First-principles data

- MgHg$_{5}$Te$_{6}$ (magnesium mercury telluride) (P3m1), [11-20] axis strained uniaxially by +1%: DFT (PBEsol) volume per atom 34.5 A^3/atom
- Ag$_{12}$In$_{3}$Au intermetallic (Fmm2): DFT (r2SCAN) volume per atom 18.1 A^3/atom
- In4GaSb2As3 (Cm), +0.5% biaxial strain in the (100) plane: GAM volume per atom 32.8 A^3/atom
- CuTl$_{5}$O$_{2}$Te (P4/mmm): SevenNet-0 (machine-learned potential) volume per atom 28.7 A^3/atom
- CdSnSb$_{2}$ (cadmium tin antimonide) (Pmm2): PET-OMat-S (machine-learned potential) volume per atom 36.3 A^3/atom
- LuGeNO2 (Imma): DFT (PBEsol) volume per atom 10.5 A^3/atom
- strontium yttrium ruthenate (Sr$_{2}$YRuO$_{6}$) (C2/m): WC volume per atom 13.5 A^3/atom
- KNaPH (P3m1): PET-OMat-S (machine-learned potential) volume per atom 23.7 A^3/atom
- GeSc$_{2}$Te$_{4}$ (I-4m2): DFT (r2SCAN) volume per atom 29.2 A^3/atom
- NbW$_{5}$Mo intermetallic (Fmm2), under biaxial strain of +2.25% in the (001) plane: DFT (PBEsol) volume per atom 16.3 A^3/atom
- CrPt$_{4}$Au$_{3}$ intermetallic (I4/mmm): DFT (PBEsol) volume per atom 15.4 A^3/atom
- palladium(II) metaarsenate (PdAs$_{2}$O$_{6}$) (P-31m), under biaxial strain of -1% in the (10-10) plane: DFT (r2SCAN) volume per atom 10.4 A^3/atom
- Ti2WS2Se4 (P3m1): r2SCAN+D3(BJ) volume per atom 21.1 A^3/atom
- Ti$_{3}$Pd$_{5}$ intermetallic (P4/mmm), [100] axis strained uniaxially by +2.4%: SOGGA volume per atom 14.9 A^3/atom
- RbKS (rubidium potassium sulfide) (Pnma): SCAN volume per atom 32.2 A^3/atom
- Pd2CuSn (P4/mmm), at 6 GPa: optB88-vdW volume per atom 15.6 A^3/atom
- AuZn2Ga (P4/mmm): PBEsol+D3(BJ) volume per atom 14.9 A^3/atom
- Li$_{3}$Ga intermetallic (Fm-3m): PET-OMat-S (machine-learned potential) volume per atom 16.0 A^3/atom
- Ba$_{2}$Sc$_{2}$O$_{5}$ (barium scandium oxide) (P4/mmm), under 9 GPa: rigid-ion Morse (force field) volume per atom 14.8 A^3/atom
- C12H16Cl2AuN4O2 (P-1), at 2 GPa: r2SCAN+D3(BJ) volume per atom 9.0 A^3/atom
- Ti$_{8}$Fe$_{3}$Ag intermetallic (P4/mmm): DFT (PBEsol) volume per atom 14.4 A^3/atom
- RbHg$_{2}$AlTe$_{4}$ (rubidium mercury aluminum telluride) (I222): PET-OMAD-S+D3(BJ) (machine-learned potential) (remark: doubtful: it relaxed to a cell whose proportions differ from the given one's by over 8%) volume per atom 32.4 A^3/atom
- HgSnSTe (P4/mmm): DFT (r2SCAN) volume per atom 26.8 A^3/atom
- In2Si2O7 (C2/m), -0.8% uniaxial strain along [001]: PET-OMAD-S (machine-learned potential) volume per atom 12.0 A^3/atom [expt.: unstrained In2Si2O7 (C2/m): volume = 11.89 Å³/atom (300 K, diffraction)]